Within hybrid DFT (HSE06), La3Y3P2As4 (C2) is found to have a density of states within about 0.4 eV of the Fermi energy of 0.060 states/eV per atom.
Within DFT (r2SCAN), Ti2IrPtNi2Ga2 (P-4m2) (on the lattice of Ti2IrPtNi2Al2) is found to have a calculated band gap of 0.00 eV.
Sb2AsS2 (No. 12) (+4.5% biaxial strain parallel to (100), zero out-of-plane strain) was studied in r2SCAN+D3(BJ), where its E_strain equals 27.19 meV atom⁻¹ and its direction-averaged in-plane stress σip (positive for tension) equals 3.538 GPa.
CaPt2GeSi (No. 129) was studied in HISS, where its cell volume per atom equals 17.9 Å³/atom.
Rh5Ni intermetallic (No. 164) was studied in hybrid DFT (HSE06), where its cell volume per atom equals 13.3 Å³/atom.
ordered ZnS0.4Se0.4Te0.2 (No. 2) was studied in PET-OMAD-S (machine-learned potential), where its bulk modulus K equals 59 GPa.
Within PET-OMAD-S (machine-learned potential), ordered NaZnAs0.5P0.5 (No. 115) is found to have an elastic constant C44 of 5.98 GPa, a Poisson's ratio νH in the Hill approximation of 0.375, a vL (polycrystal) of 4.275 km s⁻¹, an aggregate shear-wave velocity VS of 1.912 km s⁻¹ and a Debye temperature from elastic constants of 239.3 K.
γ-MoC (No. 187) (+3.6% shear deformation between [0001] and [11-20]) was studied in HISS, where its density of states within about 0.2 eV of the Fermi energy equals 0.141 states/eV per atom, its E_strain equals 12.95 meV atom⁻¹ and its σ_shear equals 11.44 GPa.
Nb2TaVSn4Sb4 (No. 107) was studied in PBEsol+DMFT, where its largest long-lived d-shell local moment in the paramagnetic state equals 0.839 μ_B, its highest instantaneous on-site magnetic moment of the d electrons equals 2.119 μ_B and its quasiparticle mass enhancement equals 1.338.
Within OFR2, Ru2In3Pb intermetallic (No. 51) (remark: doubtful: it includes the strain energy of another functional's geometry) is found to have an E − E(Fmmm ordering) of 2.538 meV atom⁻¹.
Within SevenNet-l3i5 (machine-learned potential), PdFe4 intermetallic (No. 12) is found to have a formation enthalpy of -0.09 eV per atom.
Within WC, the magnesium manganese selenide MgMnSe2 (No. 123) (at 10 GPa) (remark: not the ground state) is found to have a magnetic moment of 1.06 μB/atom.
Xe (No. 194) (at 1.5 GPa) was studied in HSE06+D3, where its cell volume per atom equals 51.5 Å³/atom.
Within hybrid DFT (HSE06), the zirconium nickel silicide ZrNiSi3 (No. 65) (at 12 GPa) is found to have a calculated band gap of 0.00 eV.
Within DFT (LDA), the vanadium gallium carbide V2GaC (No. 194) is found to have a cell volume per atom of 11.3 Å³/atom.
Zr4ZnC2Bi (No. 187) (+2% (10-10) biaxial strain) was studied in DFT (r2SCAN), where its cell volume per atom equals 18.4 Å³/atom.
Within MACE-MPA-0 (machine-learned potential), MnFe2MgN (P4/mmm) (+1% biaxial strain in the (001) plane) is found to have an E_strain of 2.268 meV atom⁻¹ and a direction-averaged in-plane stress σip (positive for tension) of 3.037 GPa.
A sheet of SnInBiTe4 (+2% uniaxial strain along a shortest lattice vector) was studied in AM05 (remark: doubtful), where its ionization potential equals 5.07 eV.
B2Sb3N4P (No. 119) was studied in DFT (LDA), where its cell volume per atom equals 13.1 Å³/atom.
Within PBEsol+D3(BJ), rock-salt NaF (Fm-3m) (+1.6% biaxial strain in the (001) plane, other dimensions held) is found to have a mh* (harmonic average over directions) of 2.312 mₑ, an E_strain of 2.170 meV atom⁻¹ and a direction-averaged in-plane stress σip (positive for tension) of 2.137 GPa.
Within hybrid DFT (HSE06), the lead cadmium sulfide PbCd3S4 (No. 6) (+2.25% (001) biaxial strain) is found to have a calculated band gap of 1.61 eV.
ScPtAuCu intermetallic (No. 47) (+0.75% (001) biaxial strain) was studied in DFT-PBEsol, where its cell volume per atom equals 15.6 Å³/atom.
NaCaLaBr6 (P3) (on the lattice of NaSrLaBr6) was studied in HSE03, where its calculated minimum direct band gap equals 4.912 eV.
Ti15Cd6Bi2As (Fmmm) was studied in hybrid DFT (HSE06), where its calculated band gap equals 0.00 eV.
monoclinic BaBiO3 (No. 12) (at 6 GPa) was studied in PET-OMat-S (machine-learned potential), where its cell volume per atom equals 16.4 Å³/atom. When BaBiO3 (C2/m) at ambient pressure is measured, the volume is 16.51 Å³/atom (diffraction).
the scandium iron zinc germanide Sc2FeZn4Ge2 (No. 139) was studied in DFT (r2SCAN), where its density of states within about 0.2 eV of the Fermi energy equals 0.341 states/eV per atom, its near-EF spin polarization equals -8.42 %, its Voigt–Reuss–Hill shear modulus equals 51.30 GPa, its Hill Young's modulus EH equals 129.9 GPa, its elastic constant C11 equals 151.8 GPa and its elastic constant C12 equals 54.03 GPa.
Within DFT (LDA), V3Al2 intermetallic (No. 127) (at 10 GPa) is found to have a density of states within about 0.2 eV of the Fermi energy of 0.506 states/eV per atom.
Within r2SCAN+D3(BJ), ordered ZrTe1.25S0.75 (No. 8) is found to have a Zr-site bond distance averaged over the first neighbor shell of 2.746 Å.
the iron gallium germanide Fe6GaGe (No. 187) was studied in PET-OMat-S (machine-learned potential), where its lowest Γ-point phonon frequency excluding acoustic modes (imaginary reported as negative) equals 131.1 1/cm.
the molybdenum gallium oxide MoGaO4 (No. 65) was studied in MACE-MPA-0 (machine-learned potential) (remark: doubtful: it relaxed to a cell whose proportions differ from the given one's by over 8%), where its Voigt–Reuss–Hill shear modulus equals 83.53 GPa, its Hill Young's modulus EH equals 219.6 GPa, its Poisson's ratio νH in the Hill approximation equals 0.315, its vL (polycrystal) equals 7.354 km s⁻¹, its aggregate shear-wave velocity VS equals 3.825 km s⁻¹ and its Debye temperature from elastic constants equals 570.7 K.
Within PET-OMat-S (machine-learned potential), ScTiPd6 intermetallic (No. 123) is found to have a Voigt–Reuss–Hill shear modulus of 72.21 GPa, a Hill Young's modulus EH of 187.8 GPa, an elastic constant C11 of 218.3 GPa, an elastic constant C12 of 128.2 GPa, an elastic constant C13 of 124.6 GPa and an elastic constant C33 of 221.1 GPa.
Within DFT (r2SCAN), the vanadium molybdenum tantalum oxide VMoTaO6 (No. 102) (remark: not the ground state; doubtful) is found to have a mass density of 7.140 g/cm^3, a mean nearest-neighbour distance of 1.951 Å, an a of 4.818 Å, a c-axis lattice parameter of 8.492 Å and a mean distance d_avg of the 6 nearest atoms from the Mo site of 2.034 Å.